When SrCa2N2 (P-3m1) is calculated with DFT (PBEsol), the lowest ω_opt(Γ) (< 0 if imaginary) is 81.31 cm-1, the direction-averaged optical dielectric constant is 6.156 and the polarization-averaged long-wavelength refractive index is 2.481.

We ran HSEsol on α-hafnium metal ((10-10) in-plane biaxial strain of +1%, no out-of-plane cell relaxation) and found that its calculated band gap is 0.00 eV. Experimentally, unstrained Hf (hcp, P63/mmc) has a band gap of 0 eV (a metal, no gap).

When MgSe (R3m) (+2% uniaxial strain along [1-100]) is calculated with r2SCAN meta-GGA, the lowest ω_opt(Γ) (< 0 if imaginary) is 52.34 cm-1, the direction-averaged optical dielectric constant is 4.241 and the polarization-averaged long-wavelength refractive index is 2.059. When unstrained MgSe (phase not stated) is measured, the refractive index is 2.42 (at 589 nm). When unstrained MgSe (rock salt, Fm-3m) is measured, the electronic permittivity is 5.9.

When CuIrNi (I4mm) is calculated with r2SCAN meta-GGA, the lowest ω_opt(Γ) (< 0 if imaginary) is 140.1 cm-1.

We ran r2SCANh+SOC on AsIn₄P₂Sb (P3m1) ((0001) biaxial strain, ε = -3%) and found that its V/N is 27.2 Å³/atom.

When Ti2PtAl3 (Cmmm) is calculated with DFT-LDA, the average DOS within approximately ±0.2 eV of the Fermi level is 0.676 states/eV per atom.

We ran DFT (PBEsol) on Cd₃HgSe₆Zn₂ (P3m1) and found that its ΔEf is -0.52 eV atom⁻¹.

We ran r2SCAN+SOC on KLiRbTe₄V (I-4) and found that its reciprocal of the direction-averaged inverse hole effective mass is 1.163 m_e.

We ran PET-OMAD-S (machine-learned potential) on C (Fd-3m) and found that its V/N is 5.6 Å³/atom. As measured, it has a volume of 5.67 Å³/atom (293 K, diffraction).

We ran HSE12 on CdMg₃Te₄ (Pmm2) and found that its V/N is 33.9 Å³/atom.

We ran PET-MAD-S 1.6 (machine-learned potential) on In₃PSe₂Te₂Zn (P1) and found that its transverse acoustic velocity vT in polycrystalline form is 1.931 km s⁻¹ and its θD from elastic constants is 206.3 K.

When Al₂Cu₂O₃S (Cm) is calculated with DFT (PBEsol), the VRH shear modulus G is 51.04 GPa, the isotropic Young's modulus in the Voigt–Reuss–Hill (VRH) scheme is 136.7 GPa, the Voigt-Reuss-Hill Poisson ratio ν_VRH is 0.339, the longitudinal sound speed in the polycrystalline material is 6.563 km s⁻¹, the transverse acoustic velocity vT in polycrystalline form is 3.239 km s⁻¹ and the θD from elastic constants is 484.7 K.

When GePbS₆Se₂Zr₂ (Cm) ((100) biaxial strain, ε = +1%) is calculated with rVV10 (remark: without LO-TO splitting), the highest Γ-point phonon frequency is 494 cm-1.

We ran DFT (PBEsol) on MoNb₂W (C2/m) and found that its V/N is 16.4 Å³/atom.

When RuCuAl2 (P63mc) is calculated with r2SCAN meta-GGA, the phonon-limited basal-plane resistivity at room temperature is 20.78 micro-ohm cm, the c-axis ρe-ph at room temperature is 33.50 micro-ohm cm, the e-ph coupling constant is 0.550 and the electron MFP at room temperature is 5.521 nm.

When GeO (germanous oxide) (P4/nmm) is calculated with HSE06 hybrid DFT, the calculated band gap is 1.45 eV.

We ran HSE06 hybrid DFT on Ag₃As₁₁ (Cm) and found that its calculated minimum direct energy gap is 1.223 eV.

When YCu3P (P4mm) is calculated with r2SCAN meta-GGA, the average DOS within approximately ±0.2 eV of the Fermi level is 0.325 states/eV per atom, the Drude plasma energy ħω_p averaged over directions is 4.430 eV, the basal-plane Drude plasma energy ħω_p is 4.277 eV, the ħω_p,c is 4.721 eV, the orientation-averaged ρλ product is 16.65 10⁻¹⁶ Ω m² and the product of resistivity and electron mean free path in the ab plane is 16.31 10⁻¹⁶ Ω m².

When LiZnN (lithium zinc nitride) (F-43m) (-1% uniaxial deformation along [111]) is calculated with DFT-LDA, the calculated band gap is 0.76 eV. Measurements on unstrained LiZnN (F-43m) find a band gap of 1.98 eV (photoacoustic spectroscopy).

When BrHfI₅Na₂ (I4mm) is calculated with r2SCAN meta-GGA (remark: doubtful), the electron band mass is 1.17 m_e.

When wurtzite-derived MoN₄Zn₃ ((001) biaxial strain, ε = -1%) is calculated with DFT (PBEsol), the calculated band gap is 2.12 eV.

When S₄Se₆Sn₄Ti (P3m1) ((0001) biaxial strain, ε = +0.75%) is calculated with r2SCAN+D3(BJ) (remark: without LO-TO splitting), the highest Γ-point phonon frequency is 333 cm-1.

We ran PET-MAD-S 1.6 (machine-learned potential) on Al₅As₅B₂P₂ (R3m) (remark: without LO-TO splitting) and found that its highest Γ-point phonon frequency is 683 cm-1.

When RbKAgRhH6 (P3m1) is calculated with PBEsol+DMFT, the calculated band gap is 2.19 eV.

When AlN₂Sc (R3m) (at p = 16 GPa) is calculated with DFT (PBEsol), the calculated minimum direct energy gap is 3.183 eV.

We ran r2SCAN meta-GGA on CuMgPtTi (F-43m) and found that its V/N is 15.0 Å³/atom.

We ran r2SCAN meta-GGA on Ge₃In₂S₆ (R3m) and found that its average DOS within approximately ±0.4 eV of the Fermi level is 0.144 states/eV per atom.

We ran DFT (PBEsol) on AlGaTi (P4/nmm) (in the HfGaAl lattice) and found that its average DOS within approximately ±0.2 eV of the Fermi level is 0.570 states/eV per atom, its Drude plasma energy ħω_p averaged over directions is 3.054 eV, its ħω_p,c is 3.324 eV, its orientation-averaged ρλ product is 17.26 10⁻¹⁶ Ω m², its product of resistivity and electron mean free path in the ab plane is 19.16 10⁻¹⁶ Ω m² and its c-axis resistivity scaling figure of merit (ρ0λ) is 14.40 10⁻¹⁶ Ω m².

We ran optB88-vdW on AgIrRu₂ (Pmmm) and found that its V/N is 15.0 Å³/atom.

We ran HLE17 on HfNa₂Rb₂S₄ (C222) and found that its calculated minimum direct energy gap is 3.786 eV.

When EuC₂ (europium dicarbide) (I4/mmm) ((001) in-plane biaxial strain of +3%, no out-of-plane cell relaxation) is calculated with PET-OMat-S (machine-learned potential), the strain energy is 13.13 meV/atom and the mean in-plane stress (negative in compression) is 3.868 GPa.

We ran PET-OMat-S+D3(BJ) (machine-learned potential) on In2AlGa2P4As (Cm) and found that its longitudinal sound speed in the polycrystalline material is 5.310 km s⁻¹, its transverse acoustic velocity vT in polycrystalline form is 2.969 km s⁻¹ and its θD from elastic constants is 347.6 K.